[DFT (LDA)] cesium cobalt bromide Cs3CoBr5 (I4/mcm): volume = 34.9 Å³/atom [experiment: volume 37.39 Å³/atom (diffraction)]
[SevenNet-l3i5 (machine-learned potential)] AuTe2I (Pmma), (001) biaxial strain, ε = -2%: volume = 32.2 Å³/atom [experiment: unstrained AuTe2I (Pmma): volume 30.24 Å³/atom (diffraction)]
[DFT (r2SCAN)] Ta3Al intermetallic (Pm-3n): volume = 17.4 Å³/atom
[SCAN] Li2Be2AsSb (P-6m2): volume = 17.6 Å³/atom
[PET-MAD-S 1.6 (machine-learned potential)] cesium lithium bismuth bromide Cs2LiBiBr6 (Fm-3m): volume = 34.9 Å³/atom
[DFT (LDA)] Ge3SiO8 (Immm), -2.4% uniaxial strain along [100]: volume = 8.6 Å³/atom
[rVV10] CdCl2-type CoCl2 (R-3m), +0.8% uniaxial strain along [11-20]: volume = 20.9 Å³/atom [experiment: unstrained CoCl2 (R-3m): volume 21.09 Å³/atom (diffraction)]
[DFT-PBE] La2SnN2S2 (P-6m2), at 1 GPa: volume = 20.7 Å³/atom
[CHGNet 0.3.0 (machine-learned potential)] hcp Tm (P63/mmc): volume = 30.1 Å³/atom [experiment: volume 30.10 Å³/atom (diffraction)]
[DFT (LDA)] InAlO3 (R32), +2.25% uniaxial strain along [0001]: volume = 10.4 Å³/atom
[DFT-PBEsol] orthorhombic MgSiN2, uniaxially strained by +1.2% along [010]: volume = 10.7 Å³/atom
[DFT-PBEsol] C3GeSi6 (R3m): volume = 13.8 Å³/atom
[DFT-PBE] Bi (P4/nmm): volume = 34.9 Å³/atom [experiment: Bi (R-3m): volume 34.99 Å³/atom (4 K, diffraction)]
[MACE-MPA-0 (machine-learned potential)] Sn5Ge7 (C2), +1.5% biaxial strain in the (010) plane: volume = 26.1 Å³/atom
[GFN1-xTB (tight binding)] ordered Ga0.2Al0.8As (Imm2), uniaxially strained by +1% along [001]: volume = 22.2 Å³/atom
[DFT-PBE] FeMoPPb (Pm): volume = 16.7 Å³/atom
[DFT-PBE] InGaAl2P3As (Amm2), Amm2 configuration, 100% heteroatomic pairs: volume = 22.8 Å³/atom
[DFT (r2SCAN)] Ru7Rh3 intermetallic (P-6m2): volume = 13.6 Å³/atom
[DFT (r2SCAN)] magnesium mercury zinc sulfide Mg2HgZnS4 (P4mm) (remark: doubtful: it relaxed to a cell whose proportions differ from the given one's by over 8%): volume = 19.3 Å³/atom
[DFT-PBE] Mn2FeCo intermetallic (Pmm2), uniaxially strained by +2% along [001] (remark: doubtful): volume = 10.5 Å³/atom
[DFT-PBE] TiSiC2 (P63mc), +3% biaxial strain in the (0001) plane: volume = 12.4 Å³/atom
[DFT-PBEsol] ZrSi2Ge3 (I-4m2): volume = 23.5 Å³/atom
[PBE+D3(BJ)] SbSBr (Pnma), -1.2% biaxial strain in the (100) plane: volume = 25.8 Å³/atom [experiment: unstrained SbSBr (Pnma): volume 26.75 Å³/atom (diffraction)]
[DFT-PBE] palladium cobalt silicide PdCo4Si10 (I4/mmm): volume = 13.4 Å³/atom
[DFT-PBE] ZrVSiGe (Pmm2): volume = 16.6 Å³/atom
[SevenNet-0 (machine-learned potential)] Zn4GeSiO8 (I-4): volume = 12.2 Å³/atom
[MACE-MPA-0 (machine-learned potential)] aluminum titanium niobium oxide AlTiNbO6 (P42nm), uniaxially strained by +3% along [110]: volume = 10.9 Å³/atom
[revTPSS] cesium silver yttrium fluoride Cs2AgYF6 (Fm-3m): volume = 19.9 Å³/atom
[non-SCC DFTB (tight binding)] alpha-cristobalite SiO2, (001) biaxial strain, ε = +2.4%: volume = 14.3 Å³/atom [experiment: unstrained SiO2 (P41212): volume 14.40 Å³/atom (338 K, diffraction)]
[DFT (r2SCAN)] Mg3Zn2S3Se2 (Cm): volume = 22.6 Å³/atom
[DFT (r2SCAN)] tetragonal WO3 (P4/ncc), (001) biaxial strain, ε = +3.6%: volume = 14.3 Å³/atom [experiment: unstrained WO3 (P4/ncc): volume 13.74 Å³/atom (diffraction)]
[DFT-PBEsol] platinum antimonide Pt3Sb (I4/mmm): volume = 16.7 Å³/atom